Calculated properties

Q: What does r²SCAN+rVV10 give for the KGe3AsP2(031) surface [No. 26] (remark: perhaps lowered by a distortion)?
A: The surface energy per unit area is 0.57 J/m^2.

Q: What does r2SCAN give for LiRh2Bi [No. 225]?
A: The cell volume per atom is 15.6 A^3/atom.

Q: What does HSE06 give for Si63C [No. 215] (non-spin-polarized)?
A: The cell volume per atom is 19.7 A^3/atom.

Task: estimate the r²SCAN+rVV10 result for the Y3Zn2Al(01-13) surface [No. 164].
Answer: electron work function 3.54 eV

Q: What does r²SCAN+rVV10 give for Sm2Rh2Cu [No. 71]?
A: The mean E_vac for a set of vacancies is 1.74 eV.

Q: What does r²SCAN+rVV10 give for Li2CdSiTe4 [No. 121] (remark: with most of the surface rearranged)?
A: The contribution of {001} to the surface area of the equilibrium crystal shape (ECS) is 15.5 %.

As measured, Nb (Im-3m) has a mean surface energy of 2.1 J/m² (high temperature, printed temperature unit doubtful).
Q: What does r2SCAN give for the A15 niobium(111) surface?
A: The surface energy per unit area is 2.34 J/m^2.

Task: estimate the r2SCAN result for the (0001) surface of CeNi2Zn [P63/mmc].
Answer: electron work function 2.71 eV

Q: What does r²SCANh give for Hg8Zn7VO16 [No. 12]?
A: The ΔE_f is -1.03 eV atom⁻¹.

Task: estimate the r2SCAN result for the ZrPdZn(10-13) surface [No. 194].
Answer: electron work function 3.88 eV

Q: What does r²SCAN+rVV10 give for the Sr3Ta4O12(211) surface [No. 204]?
A: The surface energy per unit area is 1.70 J/m^2.

Measurements on AgInS2 (I-42d) find a volume of 24.16 Å³/atom (diffraction).
Q: What does HSE06+D3 give for tetragonal silver indium sulfide?
A: The cell volume per atom is 23.7 A^3/atom.

Task: estimate the r2SCAN result for the (130) surface of NiCuAl [Cmcm] (no spin).
Answer: surface energy per unit area 2.00 J/m^2

Q: What does r2SCAN give for Ni5SiB [No. 9]?
A: The average surface energy γ_avg of the Wulff particle is 2.223 J/m^2, the dominant facet family's share of the equilibrium crystal shape (ECS) area is 12 %, the Wulff shape flatness is 1.02, the Wulff shape elongation is 1.01, the ECS sphericity is 0.96 and the formation energy of a 5 nm nanoparticle is -0.130 eV atom⁻¹.

Q: What does DD-r²SCANH with spin-orbit coupling give for SiSeS [No. 14]?
A: The calculated bandgap energy is 4.38 eV.

Q: What does r2SCAN give for the 1H-CaAlSi(0001) surface [No. 187] (remark: on the Ca side of (0001), next to Ca)?
A: The energy barrier for dissociating gaseous H2 on the surface (r²SCAN) is 0.185 eV, the r2SCAN dissociative adsorption energy of H2 (adjacent fragments) is -1.40 eV and the transition-state energy E_TS for dissociative adsorption of H2 (r²SCAN) is 0.18 eV.

Task: estimate the r2SCAN result for Ti2NbC3 [No. 62].
Answer: incompressibility 281 GPa

Q: What does r²SCAN+rVV10 give for HfSe [No. 187]?
A: The cell volume per atom is 19.1 A^3/atom.

Q: What does r²SCAN+rVV10, against HSE06's band edges give for Mn(Sn) in Ag2CdSnSe2S2 [No. 5]?
A: The donor level below the CBM is 0.73 eV, the acceptor ionization energy ΔE_A from the valence band edge is 0.69 eV, the depth of the deepest CTL from the closest band edge is 0.33 eV, the defect luminescence band maximum is 0.60 eV and the classical capture barrier height in the configuration coordinate diagram is 0.95 eV.

Task: estimate the PBEsol result for In2Bi [No. 194].
Answer: crystallographic density D_x 8.73 g/cc, energy relative to competing phases 12 meV atom⁻¹ and DOS at the Fermi level 0.47 per eV per atom

Q: What does RPBE give for the Fe5Co3(310) surface [No. 229]?
A: The surface energy per unit area is 2.40 J/m^2.

Q: What does r²SCAN+rVV10 give for Ca3CuAg [No. 11]?
A: The ΔE_f is -0.15 eV atom⁻¹.

Q: What does r2SCAN give for Cs2NiO2 [No. 139]?
A: The cell volume per atom is 26.3 A^3/atom.

Task: estimate the r²SCAN+U result for double perovskite Ca2CoTeO6.
Answer: ΔE_f -2.25 eV atom⁻¹

Task: estimate the r²SCAN+rVV10 result for Ba3Al3N5 [P-1].
Answer: crystallographic density D_x 5.29 g/cc, energy relative to competing phases 40 meV atom⁻¹ and cohesive energy E_c 5.05 eV atom⁻¹

Q: What does r²SCAN+rVV10 give for Ca5Sb2Te2 [No. 12]?
A: The cell volume per atom is 36.2 A^3/atom.

Task: estimate the r2SCAN result for N(i) in Zr3C2 [No. 166].
Answer: E_bind (single N interstitial) 3.66 eV, volume change on inserting one N atom -3.5 Å3 and change in total magnetic moment of the cell on adding one N atom 0.00 μ_B

Task: estimate the r²SCAN+rVV10 result for HgTl2Te [No. 166].
Answer: cell volume per atom 32.1 A^3/atom

Q: What does r2SCAN give for V(N)^× in HfZr5N3 [No. 65]?
A: The ΔM_tot per vacancy is 0.00 μ_B.

Task: estimate the vdW-DF3-opt2 result for Sb4AsTe7 [P-3m1].
Answer: ΔE_f -0.06 eV atom⁻¹

Task: estimate the the study of adsorption in BEEF-vdW (on RPBE's structures) result for the TiMnPt2(111) surface [No. 123].
Answer: BEEF-vdW ensemble uncertainty in the O adsorption energy 0.18 eV, BEEF-vdW ensemble uncertainty in the N adsorption energy 0.22 eV and σ_BEEF-vdW(ΔE_ads(N) − ΔE_ads(O)) 0.22 eV

Task: estimate the HSE06 result for ZnIn2GeN4 [No. 121].
Answer: calculated lowest direct bandgap 1.58 eV, bandgap calculated with spin–orbit coupling (SOC) 1.57 eV, crystallographic density D_x 6.59 g/cc and energy relative to competing phases 84 meV atom⁻¹